Simulation summary

Within r2SCAN meta-GGA, Cs2ZnH4 in I4/mmm, no. 139 is found to have a volume of 18 Å³ per atom.
Within PET-OMat-S (machine-learned potential), tetragonal WNb$_{3}$Ta$_{4}$ in P4/mmm is found to have a volume of 18 Å³ per atom.
monoclinic GeSiN$_{2}$O in Cm was studied in PET-MAD-S 1.6+D3(BJ) (machine-learned potential), where its volume equals 13 Å³ per atom.
orthorhombic Au$_{2}$Pd$_{3}$Zr in Cmmm (-2% (001) biaxial strain) was studied in r2SCAN meta-GGA, where its volume equals 16 Å³ per atom.
cubic RuLa$_{3}$Sb in Pm$\bar{3}$m was studied in r2SCAN meta-GGA, where its volume equals 32 Å³ per atom.
Within MS2, tetragonal Li$_{3}$PO$_{4}$ in I$\bar{4}$2m is found to have a volume of 9 Å³ per atom. Experiment gives Li3PO4 (Pnma) a volume of 9.83 Å³/atom (diffraction).
Within HSEsol, C40 TaGe$_{2}$ is found to have a volume of 16 Å³ per atom. Experimentally, it has a volume of 15.79 Å³/atom (diffraction).
Within SevenNet-l3i5+D3(BJ) (machine-learned potential), cubic PdScP in F$\bar{4}$3m is found to have a volume of 18 Å³ per atom.
Within optB86b-vdW, palladosilicide (Pd$_{2}$Si) is found to have a volume of 14 Å³ per atom. Experiment gives it a volume of 13.94 Å³/atom (diffraction).
rhombohedral Ge$_{5}$SSe$_{3}$Te in R3m (at p = 3 GPa) was studied in HSE06 hybrid DFT, where its volume equals 22 Å³ per atom.
Within DFT (PBEsol), Zr2Ni2AlSb in I-42d is found to have a volume of 18 Å³ per atom.
Within DFT-LDA, hexagonal HgSrSi in P6$_{3}$/mmc is found to have a volume of 24 Å³ per atom.